Simulation summary

| Formula | Symmetry | Method | Result | experiment |
|---|---|---|---|---|
| Ba2SrGa2O6 | C2/m, no. 12 | r²SCAN | mass per unit volume 5.181 g cm⁻³; nearest-neighbor distance averaged over all atoms 1.999 Å; unit cell dimension a 10.42 Å; unit cell dimension b 6.123 Å; lattice constant c 6.757 Å; β (conventional cell) 117.3 ° | - |
| LiGaTe2 | P3m1, no. 156 | r²SCAN | mass per unit volume 5.094 g cm⁻³; nearest-neighbor distance averaged over all atoms 2.778 Å; unit cell dimension a 4.090 Å; lattice constant c 7.466 Å; average Ga-site bond length (6 nearest neighbors) 2.851 Å | - |
| zinc blende BeS | F-43m, no. 216 | r2SCAN+D3(BJ) | mass per unit volume 2.396 g cm⁻³; nearest-neighbor distance averaged over all atoms 2.099 Å; unit cell dimension a 4.847 Å; shortest distance between beryllium and a neighbouring atom 2.099 Å | density 2.37 g/cm³ (cubic, theoretical density), a = 4.87 Å (zinc blende (B3), powder, 300 K, energy-dispersive x-ray diffraction) |
| Ba2PdO4 | Cmmm | r²SCAN | mass per unit volume 5.433 g cm⁻³; nearest-neighbor distance averaged over all atoms 2.236 Å; unit cell dimension a 7.994 Å; unit cell dimension b 10.03 Å; lattice constant c 3.392 Å; average Ba-site bond length (6 nearest neighbors) 2.645 Å | - |
| LiMgAgTe2 | I-4m2, no. 119 | r²SCAN | mass per unit volume 4.641 g cm⁻³; nearest-neighbor distance averaged over all atoms 3.001 Å; unit cell dimension a 4.348 Å; lattice constant c 14.93 Å; average Li-site bond length (8 nearest neighbors) 3.610 Å | - |
| LiAlS2 | P63/mmc, no. 194 | r²SCAN | mass per unit volume 2.089 g cm⁻³; nearest-neighbor distance averaged over all atoms 2.296 Å; unit cell dimension a 3.563 Å; lattice constant c 14.18 Å; average Li-site bond length (2 nearest neighbors) 2.251 Å | - |
| CsKCdS2 | P3m1 | r²SCAN | mass per unit volume 3.541 g cm⁻³; nearest-neighbor distance averaged over all atoms 2.880 Å; unit cell dimension a 4.861 Å; lattice constant c 7.986 Å; average K-site bond length (7 nearest neighbors) 3.139 Å | - |
| AsSe | R-3m, no. 166 | rVV10 | mass per unit volume 5.579 g cm⁻³; nearest-neighbor distance averaged over all atoms 2.840 Å; unit cell dimension a 4.031 Å; lattice constant c 9.768 Å; average distance from the As site to its first coordination shell 2.840 Å | AsSe (monoclinic, P21/c): density 4.811 g/cm³ |